First-principles data

[B1WC] palmierite-type Ba3V2O8, 4 GPa: theoretical electronic band gap = 5.31 eV [expt.: Ba3V2O8 (R-3m) at ambient pressure: band gap = 3.57 eV (powder, UV-vis diffuse reflectance)]
[hybrid DFT (HSE06)] AgLaCoAl2 [P4/mmm]: theoretical electronic band gap = 0.00 eV
[DFT (PBEsol)] TiNb2N3 [Cm]: theoretical electronic band gap = 0.00 eV
[mBEEF] MgCuO2 [Cmme], +3% uniaxial strain along [010], other dimensions held: theoretical electronic band gap = 0.00 eV
[HSE12s] Y2FeZnC [P4/mmm]: theoretical electronic band gap = 0.00 eV
[HISS] Nb3WS8 [C2/m]: theoretical electronic band gap = 0.00 eV
[DFT (r2SCAN)] Sr2GaGe [Amm2]: theoretical electronic band gap = 0.00 eV
[rSCAN] TiAl2 [P6/mmm]: theoretical electronic band gap = 0.00 eV
[hybrid DFT (HSE06)] HgCdSeTe [I2_12_12_1]: theoretical electronic band gap = 0.56 eV
[hybrid DFT (HSE06)] Ba2BiSbO6 [R-3]: theoretical electronic band gap = 2.92 eV
[hybrid DFT (HSE06)] HfRh [Pmma]: theoretical electronic band gap = 0.00 eV [expt.: HfRh (phase not stated): band gap = 0 eV (a metal, no gap)]
[PBE0] 3R-MoS2, under uniaxial strain of -2% in the [1-100] direction: theoretical electronic band gap = 2.32 eV
[RS-DDH] Zn4SSe3 [P3m1]: theoretical electronic band gap = 2.66 eV
[hybrid DFT (HSE06)] LaAu2Zn2 [I4/mmm], under uniaxial strain of +1% in the [001] direction: theoretical electronic band gap = 0.00 eV
[LDA+SOC] FrGaO2 [I-42d], ε_biax = -3.6% in the (001) plane: theoretical electronic band gap = 2.76 eV
[DFT (LDA)] CdAg [P4/nmm], at the lattice parameters of AuAg: theoretical electronic band gap = 0.00 eV [expt.: unstrained CdAg (Pm-3m): band gap = 0 eV (metallic, no gap)]
[DFT (PBEsol)] SrCa2Sb2 [P-3m1]: theoretical electronic band gap = 1.07 eV
[hybrid DFT (HSE06)] Sc2InAlN4 [C2/m], -0.8% uniaxial strain along [100]: theoretical electronic band gap = 2.75 eV
[GW (G0W0 from HSE06)] CsYSeTe [R3m]: theoretical electronic band gap = 2.88 eV
[HISS] MoSiGe [P3212]: theoretical electronic band gap = 0.63 eV
[hybrid DFT (HSE06)] NbCuZn [P-6m2]: theoretical electronic band gap = 0.00 eV
[HSE06+D3(BJ)] In2N [R-3m]: theoretical electronic band gap = 0.00 eV
[DFT (r2SCAN)] GaAl2N3 [P-3m1]: theoretical electronic band gap = 3.59 eV [expt.: GaAl2N3 (alloy, P63mc): band gap = 4.87 eV (film, optical transmittance and reflectance)]
[HISS+SOC] In5Al2As4Sb3 [R3m] (remark: doubtful: so small a gap may close between the k-points): theoretical electronic band gap = 0.09 eV